C5H5N3S3 (C2/c) / HSE06+D3 / calculated minimum direct band gap 3.22 eV / ρ 1.73 g cm⁻³ / E_hull (compound itself excluded from the hull) 194 meV/atom
SiO(NO3)2 (Fmmm) / r2SCAN+rVV10 / calculated bandgap energy 3.80 eV
NaInTe2 (I-42d) / r2SCAN+rVV10 / formation energy -0.71 eV atom⁻¹
(210)-oriented TaNb4Fe4Si4 surface (I4/m) / r2SCAN / electron work function 4.18 eV
antiperovskite Mn3InN / r2SCAN / ρ 7.09 g cm⁻³ / E_hull (compound itself excluded from the hull) -21 meV/atom / atomisation energy per atom 3.71 eV atom⁻¹ / DOS at the Fermi level 0.52 per eV per atom
Mn2PdBi2 (P3m1) / r2SCAN+rVV10 / net magnetization 0.88 μ_B/atom
Co6RhPt (Fm-3m) / r2SCAN / maximum local magnetic moment 2.13 μB / μ_0M_s 1.61 T / unsigned degree of spin polarisation at E_F 61 % / magnetic energy difference ΔE = E_other − E_FM (lowest-energy other order) 156 meV per magnetic atom
V2MoO6 (P42/mnm) / r2SCANh / net magnetization 0.00 μ_B/atom
ScZn2Ga (Cmcm) / r2SCAN / formation energy -0.44 eV atom⁻¹
Ca3N2 (R32) / r2SCAN / modulus of rigidity 28 GPa / modulus of elasticity in tension 75 GPa
MgPNS2 (R-3) / r2SCAN+rVV10 / formation energy -0.81 eV atom⁻¹
YIn3N4 (R3m) / r2SCAN / V/N 15.5 Å³ per atom
ZrTi2Cu (Cmcm) / r2SCAN / ρ 5.97 g cm⁻³ / E_hull (compound itself excluded from the hull) 86 meV/atom / atomisation energy per atom 4.74 eV atom⁻¹ / DOS at the Fermi level 1.06 per eV per atom
CoZrRuO6 (P-31c) / r2SCAN+U / ρ 6.15 g cm⁻³ / E_hull (compound itself excluded from the hull) 170 meV/atom
Sr4ON2 (Cmc2_1) / r2SCAN / formation energy -1.26 eV atom⁻¹
Ba2ZnSb2 (Ibam) / HSEsol / calculated minimum direct band gap 0.93 eV / calculated fundamental gap including spin–orbit effects 0.50 eV / ρ 5.56 g cm⁻³ / E_hull (compound itself excluded from the hull) -64 meV/atom
LaSmSiO5 (I4/mmm) / r2SCAN (remark: 4f levels left out) / calculated minimum direct band gap 3.08 eV
NbPO5 (C2/c) / r2SCAN / formation energy -2.50 eV atom⁻¹
PaFe4Ni8 (I4/mmm) / r2SCAN / modulus of rigidity 98 GPa / modulus of elasticity in tension 251 GPa
AgBiTeSe (F-43m) / r2SCAN+rVV10 / net magnetization 0.00 μ_B/atom
Sr6(O2)7 (C2/m) / r2SCAN+rVV10 / V/N 13.9 Å³ per atom
Ga2MoO6 (C2) / r2SCAN / ρ 5.69 g cm⁻³ / E_hull (compound itself excluded from the hull) 46 meV/atom / atomisation energy per atom 5.19 eV atom⁻¹
BaS2 (I4/mcm), element: Ba / r2SCAN, harmonic / frequency of the lowest-lying optic mode at the Brillouin-zone centre (r²SCAN, imaginary taken as negative) 49 1/cm / maximum Γ-point phonon frequency ω_max (r²SCAN, no non-analytic term correction) 482 1/cm / ω_min at cell-doubling q-points (r2SCAN, negative if imaginary) 37 1/cm / largest imaginary phonon frequency (r2SCAN, given as negative, 0 if none) 0 1/cm / highest lattice vibrational frequency from the r2SCAN meta-GGA 482 1/cm / r²SCAN mean phonon frequency 166 1/cm; vs measured: BaS2 (C2/c): highest zone-centre phonon = 474 cm⁻¹ (nanostructure, Raman)
Li2CaB6Te2 (Aea2) / r2SCAN+rVV10 / V/N 16.1 Å³ per atom